Computed values

## CoCu in P3m1
TM results
average DOS within approximately ±0.2 eV of the Fermi level: 0.497 states/eV per atom
mean magnitude of the group velocity on the Fermi surface: 5.143 10⁵ m/s
spin polarisation near the Fermi level: -36.72 %
largest atomic spin magnetic moment: 1.653 Bohr magnetons

## AsSbSeTe2 in R3m
PET-OMat-S+D3(BJ) (machine-learned potential) results
Voigt–Reuss–Hill shear modulus: 18.50 GPa
Hill Young's modulus E_H: 47.75 GPa
C11: 68.23 GPa
C12: 20.67 GPa
C13: 29.50 GPa
C33: 48.19 GPa

## NaSrSbCl₆ in P312
MACE-MPA-0+D3(BJ) (machine-learned potential) results
remark: without LO-TO splitting
ω_max(Γ): 243 cm⁻¹

## chalcopyrite zinc silicon phosphide, under biaxial strain of +0.8% in the (001) plane
r²SCAN50 results
computed bandgap energy: 4.00 eV
lab value: ZnSiP2 (chalcopyrite, I-42d): band gap 2.1 eV (earlier experiments on single crystals)

## AgSn₄ in Ccce
DFT-PBEsol results
lowest optical phonon frequency at Γ (imaginary shown as negative): 19.46 cm⁻¹

## cubic K2TeBr6 in Fm-3m, -3% uniaxial strain along [001], other dimensions held
DFT-PBEsol results
computed E_g (direct): 2.054 eV

## TaRu in P4/mmm, under uniaxial strain of +1.5% in the [001] direction
DFT-r2SCAN results
R(589 nm): 50.69 %
optical constant n at 589 nm: 4.013
optical extinction coefficient at a wavelength of 589 nm: 2.724
optical constant n at 193 nm: 1.460

## HfSnTeS₃, 2D sheet
DFT-r2SCAN results
remark: doubtful: differences from other cells or methods may come from unequal k-meshes, smearings or other settings
mean in-plane stiffness (2D Young's modulus): 58.29 N/m

## La₄Sn₃ in R-3
SCAN+rVV10 results
average DOS within approximately ±0.4 eV of the Fermi level: 0.595 states/eV per atom

## W2Mo2CrC5 in Amm2, -3% biaxial strain in the (001) plane
PET-OMat-S (machine-learned potential) results
energy relative to the unstrained structure: 49.69 meV/atom
average in-plane stress (tensile positive): -27.49 GPa

## ordered K₂Au₂Sn₀.₅Ge₀.₅ in C2, keeping the K₄Au₄SnPb lattice
DFT-HSE06 results
computed bandgap energy: 0.00 eV

## C₄H₁₀N₂O₄ in Pccn, under biaxial strain of +2% in the (010) plane
PET-MAD-S 1.6+D3(BJ) (machine-learned potential) results
mean atomic volume: 8.6 Å³ per atom
lab value: unstrained C4H10N2O4 (Pccn): volume 8.60 Å³/atom (293 K, diffraction)

## ordered NaInS₁.₅Te₀.₅ in C2
AM05 results
hole effective mass (harmonic mean over directions): 0.642 mₑ

## CuAgGeS₃ in Cm, -2.25% equibiaxial strain in (001), other strain components zero
DFT-HSE06 results
computed bandgap energy: 0.82 eV

## Pt5Ni4 in C2/m
DFT-r2SCAN results
average DOS within approximately ±0.2 eV of the Fermi level: 1.085 states/eV per atom
spin polarisation near the Fermi level: -65.30 %
largest atomic spin magnetic moment: 0.942 Bohr magnetons

## FeCu₂ in P2₁/m, keeping the FeIr₂ lattice
DFT-PBEsol results
mean NN distance: 2.618 Å
average Cu-site bond length (12 nearest neighbors): 2.650 Å